1. SrAsF (Cmcm, no. 63): HSE06 calculated band gap 0.00 eV
2. LaCoGe2(001) surface (Cmcm, no. 63), t_film = 10.5 Å: LDA calculated band gap 0.00 eV
3. SnO2 (C2/m, no. 12): GW (G0W0 from r²SCAN) calculated band gap 3.26 eV [measured: SnO2 (rutile, P42/mnm): band gap 3.5 eV]
4. ordered Cd0.5Zn0.5Te(110) surface (Pmc21, no. 26), t_film = 11.5 Å: HSE12 calculated band gap 2.48 eV
5. tetragonal NaBH4(110) surface (P42/nmc, no. 137), t_film = 9.0 Å: PBEsol calculated band gap 6.05 eV
6. K2CN2(100) surface (C2/m, no. 12), t_film = 5.4 Å: HISS calculated band gap 3.18 eV
7. SrMg2PtGa, film with its surfaces parallel to the (100) planes, roughly 9 angstroms thick: HSE06 calculated band gap 0.00 eV
8. PbCN2 (Pnma, no. 62), 2D slab, number of layers: 1: LDA calculated band gap 2.12 eV
9. melilite-type Be2Y2SiO7(100) surface, t_film = 3.6 Å: r²SCAN+D3(BJ) calculated band gap 4.41 eV
10. Zr3Ti2Al3 (C2, no. 5): PBEsol calculated band gap 0.00 eV
11. MgCuAs(10-10) surface (P63mc, no. 186), t_film = 7.1 Å: HSEsol calculated band gap 0.54 eV
12. HoPO4(110) surface (I41/amd, no. 141), t_film = 9.8 Å: PBEsol (remark: doubtful) calculated band gap 0.62 eV
13. Co2AlSi(110) surface (P4/mmm, no. 123), t_film = 7.6 Å: HSE06 calculated band gap 0.00 eV
14. TiNbMo4Ru2(10-10) surface (R-3m, no. 166), t_film = 5.1 Å: HSE12s calculated band gap 0.00 eV
15. Al7GaN4P4 (P1): GW (G0W0 from r²SCAN) calculated band gap 1.24 eV
16. ScTiIrNi(110) surface (F-43m, no. 216), t_film = 4.4 Å: LDA calculated band gap 0.00 eV
17. ordered Cd0.5Zn0.5S0.5Se0.5 (Pmn21, no. 31): r²SCAN+D4 calculated band gap 1.74 eV [measured: Cd0.5Zn0.5S0.5Se0.5 (wurtzite, P63mc): band gap 2.45 eV (film, 300 K, optical transmission)]
18. Ba3LaS4(010) surface (P2/c, no. 13), t_film = 8.7 Å: HISS calculated band gap 0.00 eV
19. WRu2Si, (110) film, about 8 Å thick (on the ordered crystal's own axes), with Co for the outermost Ru: optPBE-vdW calculated band gap 0.00 eV
20. Mo2P (I4/mcm, no. 140): HSE06 calculated band gap 0.00 eV
21. LaSe2 (Immm, no. 71): r²SCAN calculated band gap 1.34 eV [measured: LaSe2 (P21/c): band gap 1.06 eV (film, optical transmission)]
22. Ti2V2W3(10-11) surface (R-3m, no. 166), t_film = 3.7 Å: HSE06 calculated band gap 0.00 eV
23. Ba5As2P (Ama2, no. 40): PBEsol calculated band gap 0.00 eV
24. Ir3Ga2Al (P4/mmm, no. 123): MS1 calculated band gap 0.00 eV